formula; symmetry; case; method; remark; result; observed
cubic O₃SnSr; Pm3̄m; (111)-plane biaxial strain: -1.5%; DFT-HSE06; -; "cell length a 4.035 Å; density ρ 6.432 g/cm³; average nearest-neighbor distance 2.179 Å; minimum first-shell coordination distance d_min of Sr 2.828 Å; maximum first-shell bond length around strontium 2.878 Å; out-of-plane strain ε⊥ for the (111) orientation 1.132 %"; unstrained O3SnSr (orthorhombic, Pnma): density = 6.56 g/cm³ (powder, X-ray density)
dimorphite (As₄S₃); -; (001)-plane biaxial strain: -1%; HSE06+D3; -; "cell length a 9.259 Å; b 8.074 Å; average nearest-neighbor distance 2.213 Å; minimum first-shell coordination distance d_min of S 2.208 Å; maximum first-shell bond length around sulfur 2.236 Å"; As4S3 (Pnma): a = 9.12, b = 7.99, c = 10.1 Å (diffraction, on the paper's own axes)
C₅Mo₂Ti₂W; R3m; (0001)-plane biaxial strain: -3.6%; DFT-r2SCAN; -; "cell length a 2.955 Å; c-axis length 39.10 Å; density ρ 8.956 g/cm³; average nearest-neighbor distance 2.139 Å; minimum first-shell coordination distance d_min of W 2.134 Å; maximum first-shell bond length around tungsten 2.164 Å"; -
Ti2InGa; P4/mmm; -; DFT-r2SCAN; -; "cell length a 2.900 Å; c-axis length 8.202 Å; density ρ 6.747 g/cm³; average nearest-neighbor distance 2.797 Å"; -
Al₁₁Ti₅; P4mm; -; DFT-r2SCAN; -; "cell length a 3.905 Å; c-axis length 16.42 Å; density ρ 3.555 g/cm³; average nearest-neighbor distance 2.755 Å; minimum first-shell coordination distance d_min of Ti 2.740 Å; maximum first-shell bond length around titanium 2.922 Å"; -
Ga₃Np; P4/mmm; +2.25% strain applied along the [110] axis; DFT-PBEsol; not the ground state; "cell length a 4.223 Å; c-axis length 4.184 Å; density ρ 9.934 g/cm³; average nearest-neighbor distance 2.948 Å; minimum first-shell coordination distance d_min of Np 2.948 Å; maximum first-shell bond length around neptunium 3.023 Å"; -
YCoIn5; P4/mmm; +0.8% uniaxial strain along [001]; DFT-r2SCAN; -; "cell length a 4.540 Å; c-axis length 7.514 Å; density ρ 7.741 g/cm³; average nearest-neighbor distance 2.838 Å; minimum first-shell coordination distance d_min of Y 3.210 Å; maximum first-shell bond length around yttrium 3.243 Å"; unstrained YCoIn5 (P4/mmm): a = 4.551, c = 7.433 Å
Ag₂LaO₄; I4₁/a; -; DFT-r2SCAN; -; "cell length a 6.084 Å; c-axis length 10.41 Å; density ρ 7.216 g/cm³; average nearest-neighbor distance 2.127 Å; minimum first-shell coordination distance d_min of Ag 2.060 Å; maximum first-shell bond length around silver 2.079 Å"; -
Cd₃MgTe₄; Pm3̄m; -; DFT-r2SCAN; -; "cell length a 6.058 Å; density ρ 6.512 g/cm³; average nearest-neighbor distance 3.029 Å"; -
Sr6CTeCl6; P4/mmm; -; DFT-r2SCAN; -; "cell length a 6.073 Å; c-axis length 11.97 Å; density ρ 3.302 g/cm³; average nearest-neighbor distance 2.893 Å"; -
CMn₂; Pnnm; up-up-down-down spin configuration; DFT-PBEsol; -; "cell length a 4.331 Å; b 4.499 Å; c-axis length 2.761 Å; density ρ 7.523 g/cm³; average nearest-neighbor distance 1.895 Å"; -
In3GaAl4SbAs7; Pm; +1.2% biaxial strain in the (100) plane; DFT-HSE06; -; "cell length a 7.173 Å; b 4.210 Å; c-axis length 14.01 Å; density ρ 4.668 g/cm³; average nearest-neighbor distance 2.522 Å; minimum first-shell coordination distance d_min of As 2.451 Å"; -
In5GaSe6; Cm; -; HSE06+D3; -; "cell length a 20.71 Å; b 3.977 Å; c-axis length 8.828 Å; density ρ 5.291 g/cm³; average nearest-neighbor distance 2.591 Å; β (conventional cell) 105.3 °"; -
SbAs3Se6; P21/m; -0.8% uniaxial strain along [100]; HSE06+D3; -; "cell length a 11.49 Å; b 3.789 Å; c-axis length 12.15 Å; density ρ 5.382 g/cm³; average nearest-neighbor distance 2.499 Å; minimum first-shell coordination distance d_min of Sb 2.652 Å"; -
Al₃B₅N₅P₃; P3m1; -; r2SCAN+rVV10; -; "cell length a 2.744 Å; c-axis length 25.83 Å; density ρ 2.937 g/cm³; average nearest-neighbor distance 1.840 Å"; -
MnB4; Pnnm; +0.75% uniaxial strain along [001]; DFT-PBEsol; -; "cell length a 4.559 Å; b 5.331 Å; c-axis length 2.941 Å; density ρ 4.562 g/cm³; average nearest-neighbor distance 1.769 Å; minimum first-shell coordination distance d_min of Mn 2.002 Å"; unstrained MnB4 (monoclinic): density = 4.45 g/cm³ (theoretical density from lattice)
calcium titanate-type Al₂MgO₄; -; (001)-plane biaxial strain: +2.4%; DFT-r2SCAN; -; "cell length a 2.837 Å; b 9.378 Å; c-axis length 9.255 Å; density ρ 3.837 g/cm³; average nearest-neighbor distance 1.911 Å; minimum first-shell coordination distance d_min of Al 1.835 Å"; "Al2MgO4 (Cmcm): a = 2.79, b = 9.213, c = 9.397 Å (single crystal, single-crystal X-ray diffraction, on the paper's own axes); unstrained Al2MgO4 (spinel, Fd-3m): density = 3.55 g/cm³ (specific gravity of mineral)"
B₄Fe₂Mo; Immm; (001)-plane biaxial strain: +2%; DFT-r2SCAN; -; "cell length a 3.064 Å; b 3.105 Å; density ρ 6.977 g/cm³; average nearest-neighbor distance 1.960 Å; minimum first-shell coordination distance d_min of Mo 2.363 Å; maximum first-shell bond length around molybdenum 2.441 Å"; B4Fe2Mo (Immm): a = 2.984, b = 3.128, c = 12.7 Å (diffraction, on the paper's own axes)
CoCuTi; I4mm; at 7.5 GPa; DFT-PBEsol; -; "cell length a 2.993 Å; c-axis length 7.919 Å; density ρ 7.975 g/cm³; average nearest-neighbor distance 2.457 Å"; -
IrNi₃Si₄Zr₂; P4̄m2; -; DFT-r2SCAN; -; "cell length a 3.845 Å; c-axis length 9.441 Å; density ρ 7.888 g/cm³; average nearest-neighbor distance 2.386 Å; minimum first-shell coordination distance d_min of Zr 2.931 Å; maximum first-shell bond length around zirconium 3.427 Å"; -
O₇Si₂Y₂; P2₁/m; (010)-plane biaxial strain: -1%; DFT-r2SCAN; -; "cell length a 4.991 Å; b 8.139 Å; c-axis length 7.270 Å; density ρ 4.112 g/cm³; average nearest-neighbor distance 1.723 Å; minimum first-shell coordination distance d_min of O 1.605 Å"; "O7Si2Y2 (P21/m): a = 5.036, b = 8.065, c = 7.327 Å (single crystal, single-crystal X-ray diffraction, on the paper's own axes); unstrained O7Si2Y2 (phase not stated): density = 4.06 g/cm³"
BiGa₂Mg₅; I4/mmm; (001)-plane biaxial strain: +0.8%; DFT-r2SCAN; -; "cell length a 6.353 Å; c-axis length 8.591 Å; density ρ 4.501 g/cm³; average nearest-neighbor distance 3.108 Å; minimum first-shell coordination distance d_min of Mg 3.108 Å; maximum first-shell bond length around magnesium 3.177 Å"; -
Ca₂O₈V₃; C2/m; (001)-plane biaxial strain: +0.75%; DFT-HSE06; -; "cell length a 11.23 Å; b 6.216 Å; c-axis length 4.838 Å; density ρ 3.819 g/cm³; average nearest-neighbor distance 1.908 Å; minimum first-shell coordination distance d_min of Ca 2.314 Å"; -
PtTa₅; C2/m; -; DFT-r2SCAN; -; "cell length a 10.24 Å; b 3.375 Å; c-axis length 6.399 Å; density ρ 17.44 g/cm³; average nearest-neighbor distance 2.821 Å; β (conventional cell) 108.8 °"; -
Ni₃PtTa₈; P422; -; DFT-r2SCAN; -; "cell length a 6.250 Å; c-axis length 4.913 Å; density ρ 15.74 g/cm³; average nearest-neighbor distance 2.557 Å"; -
GaY; Cmcm; -1% strain applied along the [100] axis; DFT-r2SCAN; -; "cell length a 4.295 Å; b 10.87 Å; c-axis length 4.080 Å; density ρ 5.533 g/cm³; average nearest-neighbor distance 2.824 Å; minimum first-shell coordination distance d_min of Ga 2.604 Å"; GaY (Cmcm): a = 4.302, b = 10.86, c = 4.073 Å (diffraction, on the paper's own axes)
MoNbTe₄; Amm2; -1.6% strain applied along the [100] axis; r2SCAN+rVV10; -; "cell length a 3.598 Å; b 13.99 Å; c-axis length 6.277 Å; density ρ 7.349 g/cm³; average nearest-neighbor distance 2.739 Å; minimum first-shell coordination distance d_min of Nb 2.772 Å"; -
AsSe; P2₁/c; at 4 GPa; r2SCAN+D3(BJ); -; "cell length a 6.411 Å; b 13.14 Å; c-axis length 9.452 Å; density ρ 5.596 g/cm³; average nearest-neighbor distance 2.383 Å; minimum first-shell coordination distance d_min of Se 2.376 Å"; "AsSe (monoclinic, P21/c) at ambient pressure: density = 4.811 g/cm³; AsSe (P21/c): a = 6.73 Å (single crystal, single-crystal X-ray diffraction, on the paper's own axes)"
Ga4Al4Te3SeS4; P3m1; -; HSE06+D3; -; "cell length a 7.583 Å; c-axis length 8.319 Å; density ρ 3.916 g/cm³; average nearest-neighbor distance 2.437 Å; minimum first-shell coordination distance d_min of Te 2.595 Å; maximum first-shell bond length around tellurium 2.609 Å"; -
Sc₃Sn; Pm3̄m; -; DFT-r2SCAN; -; "cell length a 4.509 Å; density ρ 4.593 g/cm³; average nearest-neighbor distance 3.188 Å"; -
Cr₂W₅; C2/m; (010)-plane biaxial strain: +2.4%; DFT-r2SCAN; -; "cell length a 9.981 Å; b 3.042 Å; c-axis length 7.082 Å; density ρ 15.97 g/cm³; average nearest-neighbor distance 2.676 Å; minimum first-shell coordination distance d_min of W 2.660 Å"; -
W2Pb2S5Se3; P3m1; at 1.5 GPa; r2SCAN+rVV10; -; "cell length a 3.547 Å; c-axis length 23.64 Å; density ρ 7.600 g/cm³; average nearest-neighbor distance 2.581 Å; minimum first-shell coordination distance d_min of W 2.468 Å; maximum first-shell bond length around tungsten 2.574 Å"; -